Computed values

[DFT-r2SCAN] In₂Ir₃Zr₂ in R3̄m, #166 (remark: without LO-TO splitting): ω_max(Γ) = 208 cm^-1
[DFT-PBEsol] AuAg₃TeSe in R3, #146, under biaxial strain of +1.6% in the (0001) plane, other dimensions fixed (remark: without LO-TO splitting): ω_max(Γ) = 196 cm^-1
[DFT-r2SCAN] CsScTe2 in P63/mmc (remark: without LO-TO splitting): ω_max(Γ) = 242 cm^-1
[r2SCAN+rVV10] Au2Tl2I3Br5 in P1 (remark: without LO-TO splitting): ω_max(Γ) = 239 cm^-1
[DFT-PBEsol] PdRbO₆Br in P312, #149 (remark: without LO-TO splitting): ω_max(Γ) = 651 cm^-1
[DFT-PBEsol] C40 vanadium disilicide in P6₂22, #180 (remark: without LO-TO splitting): ω_max(Γ) = 427 cm^-1
[r2SCAN+D3(BJ)] ordered In₀.₂₅Al₀.₇₅Se in P6₃mc, #186, constrained to the InAl₃Te₄ lattice (remark: without LO-TO splitting): ω_max(Γ) = 418 cm^-1
[DFT-PBEsol] SrRuNi in Imma (remark: without LO-TO splitting): ω_max(Γ) = 230 cm^-1
[MACE-MPA-0 (machine-learned potential)] GaAuY in P6₃mc, #186, constrained to the YAuSi lattice (remark: without LO-TO splitting): ω_max(Γ) = 229 cm^-1
[DFT-PBEsol] lutetium pyrogermanate (Lu₂Ge₂O₇) in C2/m, #12 (remark: without LO-TO splitting): ω_max(Γ) = 953 cm^-1
[PET-OMAD-S+D3(BJ) (machine-learned potential)] Zr₂HfS₂Se₄ in P3m1, #156, (0001) in-plane biaxial strain of -1.5% (remark: without LO-TO splitting): ω_max(Γ) = 339 cm^-1
[MACE-MPA-0+D3(BJ) (machine-learned potential)] AgCu₃Cl₄ in I4̄2m, #121 (remark: without LO-TO splitting): ω_max(Γ) = 238 cm^-1
[PET-MAD-S 1.6 (machine-learned potential)] ordered Hg₀.₈Zn₀.₂S₀.₈Te₀.₂ in Imm2, #44, constrained to the Cd₄ZnS₄Te lattice (remark: without LO-TO splitting): ω_max(Γ) = 282 cm^-1
[DFT-PBEsol] CuLaMgP₂ in P3m1, #156, (112̄0) in-plane biaxial strain of -0.8% (remark: without LO-TO splitting): ω_max(Γ) = 383 cm^-1
[DFT-r2SCAN] Al₅ScN₆ in P3m1, #156, (0001) in-plane biaxial strain of +1.5% (remark: without LO-TO splitting): ω_max(Γ) = 848 cm^-1
[PET-OMAD-S (machine-learned potential)] ordered Cd₀.₄Hg₀.₄Zn₀.₂S in R3m, #160 (remark: without LO-TO splitting): ω_max(Γ) = 320 cm^-1
[DFT-PBEsol] MgZn2In2O6 in R3m, -2% biaxial strain in the (11-20) plane (remark: without LO-TO splitting): ω_max(Γ) = 704 cm^-1
[SOGGA] MgLa2TiO6 in R-3 (remark: without LO-TO splitting): ω_max(Γ) = 724 cm^-1; vs observed: MgLa2TiO6 (P21/c): highest zone-centre phonon 722.2 cm⁻¹ (powder, Raman)
[DFT-PBEsol] AlCa₃O in Pm3̄m, #221 (remark: without LO-TO splitting): ω_max(Γ) = 280 cm^-1
[SevenNet-0 (machine-learned potential)] V₂TaC₂ in R3̄m, #166 (remark: without LO-TO splitting): ω_max(Γ) = 513 cm^-1
[DFT-r2SCAN] TaCo2B2 in I4/mmm, -2.25% biaxial strain in the (110) plane, other dimensions held (remark: without LO-TO splitting): ω_max(Γ) = 751 cm^-1
[DFT-PBEsol] calcium hexafluorozirconate (CaZrF₆) in R3̄, #148, constrained to the CaTiF₆ lattice (remark: without LO-TO splitting): ω_max(Γ) = 622 cm^-1; vs observed: unstrained CaZrF6 (Fm-3m): highest zone-centre phonon 637 cm⁻¹ (powder, 295 K, micro-Raman)
[PET-OMAD-S (machine-learned potential)] strontium diazenide (SrN₂) in I4/mmm, #139 (remark: without LO-TO splitting): ω_max(Γ) = 1555 cm^-1
[DFT-r2SCAN] NbPt4 in I4/m (remark: without LO-TO splitting): ω_max(Γ) = 171 cm^-1